Simulation summary

Compound	Symmetry	Case	measured	Theory	Remark	Result
Ru3Ni	Pmm2	-	-	DFT (LDA)	-	average volume per atom 12.5 Å^3/atom
iron nickel silicide (Fe$_2$Ni$_9$Si)	P4/mmm, No. 123	-	-	PBEsol+SOC	-	net spin moment 0.81 Bohr magnetons per atom
MnAuZn6	P4/mmm	spins ferromagnetic	-	DFT (r2SCAN)	-	net spin moment 0.43 Bohr magnetons per atom
rock-salt InAs	-	under 1 GPa pressure	InAs (F-43m) at ambient pressure: volume = 27.79 Å³/atom (diffraction)	DFT (PBEsol)	-	average volume per atom 22.3 Å^3/atom
magnesium cadmium tin oxide (MgCdSn$_2$O$_4$)	Pmm2, No. 25	-	-	HSE06+D3	-	calculated energy band gap 0.93 eV
sodium lithium oxide (NaLi$_5$O$_6$)	R32, No. 155	-	-	hybrid DFT (HSE06)	-	calculated lowest direct bandgap 4.403 eV
EuZnBi intermetallic	P6$_3$/mmc, No. 194	-	-	hybrid DFT (HSE06)	-	calculated energy band gap 0.00 eV
C28H26Si2	P-1	-	-	GLLB-SC	-	electron band mass 5.11 m_e
Mn$_3$AsCl$_2$Br	Pm, No. 6	(010)-plane biaxial strain: -1%	-	DFT (LDA)	-	net spin moment 2.05 Bohr magnetons per atom
BeGa2Te4	I-4	-	-	PBEsol+D3(BJ)	-	electron band mass 0.49 m_e
AlInCu$_2$S$_2$Se$_2$	P1, No. 1	under 6 GPa pressure	-	SCAN0	-	calculated lowest direct bandgap 2.953 eV
hcp Fe	P6$_3$/mmc, No. 194	uniaxially strained by +1% along [1$\bar{1}$00]	unstrained Fe (Im-3m): volume = 11.70 Å³/atom (8 K, diffraction)	DFT (r2SCAN)	-	average volume per atom 9.9 Å^3/atom
VCo$_2$ intermetallic	Immm, No. 71	-	-	optB88-vdW	-	net spin moment 0.35 Bohr magnetons per atom
magnesium silver aluminum telluride (Mg$_2$AgAlTe$_4$)	I$\bar{4}$2m, No. 121	(100)-plane biaxial strain: -1%	-	GW (G0W0@HSE06)	-	calculated energy band gap 3.18 eV
CuPt-ordered GaCuS$_2$	-	-	-	DFT (r2SCAN)	-	N(E) within ~0.4 eV of E$_F$ 0.118 states/eV per atom; energy difference ΔE with respect to the P$\bar{4}$m2 ordered configuration 85.93 meV atom⁻¹
Ag2ZnSnOTe3	Cm	-	-	MACE-MPA-0 (machine-learned potential)	without LO-TO splitting	highest Γ-point phonon frequency 433 cm^-1
VTi$_3$Se$_3$Te$_5$	P3m1, No. 156	-	-	hybrid DFT (HSE06)	-	largest local spin magnetic moment μ$_{spin}$ 1.446 Bohr magnetons
C26H12Br4FeO2S12	C2/c	-2% biaxial strain in the (001) plane	unstrained C26H12Br4FeO2S12 (C2/c): volume = 15.47 Å³/atom (296 K, diffraction)	rVV10	-	average volume per atom 14.7 Å^3/atom
MnMoO4	P4/nbm	on the lattice of CaMoO4	-	LAK	-	net spin moment 0.83 Bohr magnetons per atom
ScCaSeS	R3m, No. 160	-	-	DFT (LDA)	-	N(E) within ~0.2 eV of E$_F$ 0.416 states/eV per atom; average band velocity magnitude at E$_F$ 5.037 10⁵ m/s
SiGeSb2Se6	R-3	R-3 order with 100% unlike pairs	-	BEEF-vdW	-	ΔE$_f$ -0.30 eV atom⁻¹
Pd2SnSb	Amm2	-	-	DFT (PBEsol)	-	average volume per atom 18.9 Å^3/atom
tungsten molybdenum vanadium telluride (W$_2$MoVTe$_8$)	P3m1, No. 156	-	-	rev-vdW-DF2	-	net spin moment 0.07 Bohr magnetons per atom
CrPSiO	Pmc2$_1$, No. 26	-	-	DFT (PBEsol)	not the ground state	ΔE$_f$ -0.69 eV atom⁻¹
lead mercury sulfide (PbHgS$_2$)	P4/mmm, No. 123	-	-	DFT (LDA)	-	calculated energy band gap 0.00 eV
BaTiO3	P3m1	-	BaTiO3 (P4mm): electronic permittivity = 5.4, refractive index = 2.39 (single crystal, wavelength not explicitly stated), size of the birefringence = 0.097 (single crystal, at 450 nm)	DFT (PBEsol)	-	frequency of the lowest Γ-point optical mode (negative values denote imaginary frequencies) 107.1 cm^-1; mean electronic dielectric constant ε$_∞$ 6.316; static refractive index n(0) averaged over directions 2.513; Δn (n$_e$ − n$_o$) -0.059
MgPb2ZnS4	I-4	at 3 GPa	-	hybrid DFT (HSE06)	-	calculated energy band gap 1.95 eV
Co$_3$Pt$_4$Cu intermetallic	P4/mmm, No. 123	-	-	DFT (PBEsol)	-	bulk modulus B$_0$ 243 GPa
UCu2Ge2	P4/nmm	-	UCu2Ge2 (I4/mmm): saturation moment per atom = 0.348 μB (single crystal, 2 K, SQUID magnetometry)	DFT (PBEsol)	-	net spin moment 0.45 Bohr magnetons per atom
calcium magnesium selenide (CaMg$_5$Se$_6$)	C2/m, No. 12	(100)-plane biaxial strain: -0.8%	-	r²SCAN-L	-	electron band mass 0.37 m_e
Ba4Ti3Se10	I4/mmm	on the lattice of Ba4Zr3Se10	-	DFT (r2SCAN)	-	N(E) within ~0.4 eV of E$_F$ 0.258 states/eV per atom
Fe$_3$CoPtNi$_7$ intermetallic	Pmmm, No. 47	-	-	MACE-MPA-0 (machine-learned potential)	-	bulk modulus B$_0$ 210 GPa